Calculated properties

Calculations on SrZnO2 (space group Pnma) (at 4 GPa) with PBEsol yield a volume of 13 Å³/atom. In experiments on SrZnO2 (Pnma) at ambient pressure, the volume is 13.90 Å³/atom (diffraction). Calculations on Ca2GeSiN4 (space group I-4) with r2SCAN yield a volume of 13 Å³/atom. Calculations on TaNbMo6 (space group P4/mmm) with HSE06 yield a volume of 16 Å³/atom. With PBEsol, we obtain for NbZrCN (space group Pmm2) a volume of 11 Å³/atom. With PBEsol, we obtain for MgCdGe2As4 (space group I-4) a volume of 25 Å³/atom. With HSE06, we obtain for SnGe (space group Cm) a volume of 27 Å³/atom. With vdW-DF3-opt1, we obtain for SrB2SiS6 (space group P1) a volume of 18 Å³/atom. With HSE06, we obtain for Na2Pt (space group Fm-3m) a volume of 26 Å³/atom. With optB88-vdW, we obtain for SnZnSeTe (space group Pm) a volume of 31 Å³/atom. Calculations on InGa5Bi6 (space group P3m1) (at 4 GPa) with PBEsol yield a volume of 30 Å³/atom. Calculations on Cd4BeSeTe4 (space group R3m) with r2SCAN yield a volume of 31 Å³/atom. With LDA, we obtain for SnGeS4 (space group I-4) (+4.5% biaxial strain in the (100) plane) a volume of 25 Å³/atom. Calculations on InGaS2 (space group R3m) (-2% biaxial strain in the (0001) plane) with LDA yield a volume of 22 Å³/atom. Calculations on LiYSTe (space group P3m1) with HISS yield a volume of 26 Å³/atom. Calculations on CsRb2Bi3Te2SSe3 (space group Cm) with PBEsol yield a volume of 34 Å³/atom. With HSE06, we obtain for Si5C (space group Imm2) a volume of 16 Å³/atom. With PBEsol, we obtain for ZnGaAlSe3Te (space group P1) a volume of 25 Å³/atom. Calculations on La2AgSi (space group Pmmm) with r2SCAN yield a volume of 27 Å³/atom. Calculations on h-BN with GFN1-xTB (tight binding) yield a volume of 9 Å³/atom. Measurements on it find a volume of 9.04 Å³/atom (diffraction). Calculations on Cu6Ag2Ge (space group Imm2) with r2SCAN yield a volume of 13 Å³/atom. Calculations on Ag2CaPbBr6 (space group R3) with MACE-MPA-0 (machine-learned potential) yield a volume of 32 Å³/atom. Calculations on Zr5C2N3 (space group P-6m2) with PET-OMat-S (machine-learned potential) yield a volume of 13 Å³/atom. With r2SCAN, we obtain for CdHg2S3 (space group Cc) a volume of 26 Å³/atom. With SevenNet-l3i5+D3(BJ) (machine-learned potential), we obtain for SP2O6F2 (space group P-3) a volume of 13 Å³/atom. Calculations on VRu2Zn (space group P4/mmm) (at 12 GPa) with r2SCAN yield a volume of 13 Å³/atom. Calculations on NbTiSi4 (space group C2/m) with r2SCAN yield a volume of 14 Å³/atom. With PBEsol, we obtain for Zr2Mo2CN (space group P2/m) a volume of 14 Å³/atom. With PBEsol, we obtain for LuSc5N6 (space group P-3m1) a volume of 11 Å³/atom. Calculations on NbCoSi2 (space group P4/nmm) with r2SCAN yield a volume of 14 Å³/atom. With PBEsol, we obtain for SrSb2SnO6 (space group R3) (+4.5% uniaxial strain along [0001]) a volume of 18 Å³/atom. With HSE06, we obtain for AgTaCl6 (space group R-3) a volume of 27 Å³/atom. Calculations on NiSe6I2 (space group P-1) with LDA yield a volume of 25 Å³/atom.